ZnCdC2O6 [R-3]; MACE-MPA-0 (machine-learned potential); cell volume per atom: 11 Å^3/atom
Li4SSe [R-3m], phosphorus incorporated on the sulfur sublattice, substituted fraction x = 1/4; PBEsol0; calculated maximum bandgap in the neighbourhood of the Fermi energy: 2.047 eV; calculated gap between the highest occupied and lowest unoccupied levels: 0.000 eV; net spin magnetisation per cell: 1 μB; maximum atom-resolved spin moment: 0.318 μB
In4GaAsPSb3 [Cm]; r²SCAN+rVV10 (remark: doubtful: it includes the strain energy of another functional's geometry); enthalpy of mixing ΔH_mix from the Cm end members In4GaAs2Sb3 and In4GaP2Sb3: -0.012 meV atom⁻¹
TiVZn6 [P4/mmm]; PBE; a-axis length: 3.875 angstrom; lattice constant c: 7.735 angstrom
Rh3Ni2 [C2/m]; PBE; DOS near EF (about ±0.2 eV): 1.763 states/eV per atom; near-EF spin polarization: -9.51 %; maximum atom-resolved spin moment: 0.436 μB
TiCrC2 [R-3m], (10-10) surface, t_film = 3.4 Å; PBE (remark: doubtful); average nearest-neighbour interatomic distance: 1.966 angstrom; distance between the top and bottom atomic planes of the slab: 2.289 angstrom; minimum atomic pair distance r_min: 1.906 angstrom
SbAsO4 [P21/m], sheet, 2 layers; PBEsol+D3(BJ); VBM depth below vacuum: 6.2 eV
K4BrCl3 [Im-3m]; PET-OMat-S (machine-learned potential); enthalpy of formation: -2.0 eV atom⁻¹
BiSc3Se2S4, freestanding sheet; PBE+SOC (remark: doubtful); electron affinity χ: 5.1 eV
Sn4S5Se3 [R3m]; SCAN; calculated band gap: 0.9 eV; vs measured: SnS1.25Se0.75 (alloy, P-3m1): optical gap 1.71 eV (300 K, piezoreflectance)
ScInO3 [R32], neutral indium vacancy defect, 40 atoms/cell; PBE; average outward displacement of the defect's nearest neighbors: 0.212 angstrom; largest atomic shift in the host crystal: 0.287 angstrom
body-centered cubic tantalum, (110) surface, t_film = 4.7 Å; LDA (remark: doubtful: it includes the strain energy of another functional's geometry); surface energy γ: 2.7 J/m^2; vs measured: Ta (Im-3m): mean surface energy 2.5 J/m² (solid-vapor, at the melting point)
OsRu3B8 [Amm2], neutral Ru vacancy (site 2 of 2), 36-atom cell, from the pure elements; LDA; defect formation enthalpy ΔHf: 3.9 eV
InGaAl2N4 [P2221], neutral aluminum vacancy defect (site 2 of 2), 32-atom supercell, elemental reference states; PBE; defect formation enthalpy ΔHf: 8.8 eV
Co4Pt3Pd [Pmmm], aluminum incorporated on the platinum sublattice (site 3 of 3), 16.7% Al-doped; LDA; DOS near EF (about ±0.4 eV): 1.303 states/eV per atom; near-EF spin polarization: -50.17 %; net spin magnetisation per cell: 14.72 μB; maximum atom-resolved spin moment: 1.609 μB
ScInAl2N4 [Pm], neutral N vacancy (next to 1 Al, 2 In and 1 Sc), 32-atom cell, from the pure elements; PET-OMat-S (machine-learned potential); defect formation enthalpy ΔHf: 1.8 eV
NaAgCl2 [P4/mmm]; PBEsol; calculated maximum bandgap in the neighbourhood of the Fermi energy: 1.158 eV; calculated gap between the highest occupied and lowest unoccupied levels: 1.158 eV
K3Cl2Br [Immm], (001) surface, t_film = 20.7 Å; PBE0@PBE; VBM depth below vacuum: 7.1 eV
WMoTe4 [P-6m2], aluminum incorporated on the molybdenum sublattice, substituted fraction x = 1/4; rev-vdW-DF2 (remark: doubtful); substitution energy E_sub: 2.3 eV
AgCu7O4 [R-3m], neutral Cu vacancy (site 3 of 3), 24-atom cell, from the pure elements; PBEsol; defect formation enthalpy ΔHf: 0.5 eV
Al4PAs2Sb [R3m], neutral antisite aluminum on the antimony sublattice, 32 atoms/cell; MS2; calculated gap between the highest occupied and lowest unoccupied levels: 0.000 eV
Sb4Se3Te3 [P-1]; PET-OMAD-S (machine-learned potential); enthalpy of formation: -0.2 eV atom⁻¹
BaPtSi3 [I4mm], cesium incorporated on the barium sublattice, substituted fraction x = 1/5; r2SCAN; a-axis length: 4.430 angstrom; lattice constant c: 10.15 angstrom; ⟨d⟩ from the doped site to its 17 NNs: 3.412 angstrom; ΔV/V (per-atom volumes): 1.065 %
KCrSb2S7 [C2]; MACE-MPA-0 (machine-learned potential); cell volume per atom: 31 Å^3/atom
hexagonal Pd2Ge [P-62m], (10-10) surface, t_film = 17.4 Å; r2SCAN (remark: doubtful: it includes the strain energy of another functional's geometry); surface energy γ: 1.4 J/m^2
TaW2C3 [P-6m2], (11-20) surface, t_film = 5.9 Å; PBEsol; surface energy γ: 3.7 J/m^2
TiCoNi2Si2 [Pmc21], (010) surface, 13.7 Å film; LDA; DOS near EF (about ±0.2 eV): 0.833 states/eV per atom
hexagonal palladium silicide, germanium incorporated on the silicon sublattice (site 1 of 2), 11.1% Ge-doped; PBEsol; a-axis length: 6.479 angstrom; lattice constant c: 3.456 angstrom; ⟨d⟩ from the doped site to its 9 NNs: 2.614 angstrom; ΔV/V (per-atom volumes): 0.677 %
Cu4Mn2SnPtS8 [Amm2]; PBE (remark: doubtful: it includes the strain energy of another functional's geometry); enthalpy of mixing ΔH_mix from the I-42m end members Cu2MnSnS4 and Cu2MnPtS4: 5.975 meV atom⁻¹
cubic perovskite strontium titanate, neutral strontium vacancy defect, 35 atoms/cell; PBE+U; maximum atom-resolved spin moment: 0.120 μB
Zn2SSe [Cm], (010) surface, t_film = 9.7 Å; PBE0@PBE; VBM depth below vacuum: 7.0 eV
Ge4Si [C2/m], (100) surface, H-capped slab of thickness 11.5 Å; HSE06@PBE; VBM depth below vacuum: 4.9 eV